First-principles data

Q: What does DFT-PBEsol give for nickel monogermanide (space group P6/mmm)?
A: The V/N is 13.8 Å^3/atom.
Experimentally, NiGe (Pnma) has a volume of 13.40 Å³/atom (diffraction).

Task: estimate the PET-MAD-S 1.6 (machine-learned potential) result for Cu₄BeZnGe₂Se₆Te₂ (space group Pm).
Answer: V/N 22.4 Å^3/atom

Q: What does PET-OMat-S (machine-learned potential) give for Ba₄Rh₂AgAuN₂ (space group I4/mmm)?
A: The V/N is 25.9 Å^3/atom.

Q: What does MACE-MPA-0 (machine-learned potential) give for ordered Zr₀.₅Ti₀.₅O₂ (space group I4₁md)?
A: The V/N is 12.0 Å^3/atom.

Q: What does DFT (r2SCAN) give for ordered Cs₁.₅Na₀.₅S (space group P4̄m2)?
A: The V/N is 40.9 Å^3/atom.

Task: estimate the DFT (r2SCAN) result for Na (space group Im-3m).
Answer: V/N 37.7 Å^3/atom
When it is measured, the volume is 37.98 Å³/atom (78 K, diffraction).

Q: What does MACE-MPA-0+D3(BJ) (machine-learned potential) give for GaAl₄N₂P₃ (space group I4̄m2)?
A: The V/N is 15.4 Å^3/atom.

Task: estimate the PET-OMat-S (machine-learned potential) result for Au₆GeBi₂ (space group P3̄m1) (remark: doubtful: it relaxed to a cell whose proportions differ from the given one's by over 8%).
Answer: V/N 21.2 Å^3/atom

Task: estimate the DFT (r2SCAN) result for rock-salt barium polonide.
Answer: V/N 46.7 Å^3/atom

Task: estimate the DFT-PBEsol result for ordered Mg₂Si₀.₂₅Ge₀.₇₅ (space group Pm3̄m).
Answer: V/N 21.3 Å^3/atom

Task: estimate the MACE-MPA-0 (machine-learned potential) result for Ca₂MnO₃ (space group Immm).
Answer: V/N 13.2 Å^3/atom

Task: estimate the optPBE-vdW result for MgHg₂S₃ (space group Cmc2₁).
Answer: V/N 25.8 Å^3/atom

Task: estimate the SevenNet-0 (machine-learned potential) result for ordered PbSe₀.₂₅S₀.₇₅ (space group Cmmm).
Answer: V/N 27.8 Å^3/atom

Task: estimate the HSEsol result for NbPtAg₄ (space group P2/m).
Answer: V/N 16.4 Å^3/atom

Task: estimate the DFT (r2SCAN) result for ordered BaTe₀.₇₅Se₀.₂₅ (space group Im3̄m).
Answer: V/N 36.6 Å^3/atom

Q: What does HISS give for CrPd₂Au (space group P4/mmm)?
A: The V/N is 15.8 Å^3/atom.

Task: estimate the DFT (r2SCAN) result for Ba₃Mo₂O₉ (space group R3̄c).
Answer: V/N 14.7 Å^3/atom

Q: What does DFT (r2SCAN) give for Nb₂WSi₂ (space group P4/mbm)?
A: The V/N is 15.3 Å^3/atom.

Q: What does hybrid DFT (HSE06) give for Ga₂Al₂B₂AsP₅ (space group C2)?
A: The V/N is 17.5 Å^3/atom.

Task: estimate the DFT (LDA) result for Ni₂In₃Sn (space group Pn3̄m).
Answer: V/N 18.6 Å^3/atom

Q: What does DFT-PBEsol give for La₂Co (space group R3̄m)?
A: The V/N is 27.6 Å^3/atom.

Task: estimate the DFT (r2SCAN) result for ThPt₂ (space group I4/mmm).
Answer: V/N 21.1 Å^3/atom

Task: estimate the vdW-DF2 result for NbSn2PtS8 (space group P2/m).
Answer: V/N 24.2 Å^3/atom

Q: What does PET-MAD-S 1.6 (machine-learned potential) give for In₄BNP₄ (space group Cm)?
A: The V/N is 20.2 Å^3/atom.